DFT results

At the DFT (PBEsol) level, Li$_{3}$TaSe$_{2}$Te$_{2}$ in Cc shows a cell volume per atom of 32.3 Å^3/atom.
According to DFT (PBE), NiZn2O3 in Cm (remark: not the ground state) has a maximum local spin moment of 1.294 μ_B.
At the DFT (PBEsol) level, PdAuSn$_{8}$ in C222 (-0.75% biaxial strain parallel to (001)) shows a computed energy gap of 0.00 eV.
According to LAK, MnCoNi$_{6}$ in P4/mmm has a near-Fermi-level density of states (DOS, window half-width ≈ 0.2 eV) of 0.777 states/eV per atom, a degree of spin polarisation around E$_{F}$ of -63.00 % and a maximum local spin moment of 3.644 μ_B.
At the PET-OMat-S (machine-learned potential) level, FeCoNi$_{2}$ in Pmm2 (-1% biaxial strain parallel to (001)) shows a strain energy of 1.587 meV/atom and an avg. in-plane stress (+ = tension) of -2.393 GPa.
At the PET-OMAD-S (machine-learned potential) level, LiMgIn2 in F-43m (at 1.5 GPa) shows a cell volume per atom of 21.2 Å^3/atom.
According to GFN1-xTB (tight binding), GeBi$_{2}$Te$_{4}$ in R-3m (+1% biaxial strain parallel to (0001)) has a cell volume per atom of 28.3 Å^3/atom. In experiments on unstrained GeBi2Te4 (R-3m), the volume is 29.61 Å³/atom (diffraction).
According to DFT (PBEsol), Ge2Sn2STe3 in Pmmm has a formation enthalpy of -0.19 eV per atom.
According to CHGNet 0.3.0 (machine-learned potential), CoO in I-4m2 (remark: doubtful) has a cell volume per atom of 12.2 Å^3/atom. Experiment gives CoO (Fm-3m) a volume of 9.68 Å³/atom (diffraction).
At the DFT (PBE) level, GeSc$_{2}$S$_{2}$Te$_{2}$ in Imm2 (remark: doubtful: the gap is so narrow that the bands may be inverted) shows a harmonic average of the effective mass of holes over crystal directions of 0.315 m_0.
At the DFT (PBEsol) level, TiCr$_{3}$Al$_{2}$C$_{2}$ in P3m1 shows a cell volume per atom of 11.4 Å^3/atom.
At the DFT (LDA) level, Ag$_{7}$In$_{3}$ in P3m1 (-1.5% biaxial strain parallel to (0001)) shows a near-Fermi-level density of states (DOS, window half-width ≈ 0.2 eV) of 0.305 states/eV per atom and an avg. in-plane stress (+ = tension) of -2.985 GPa.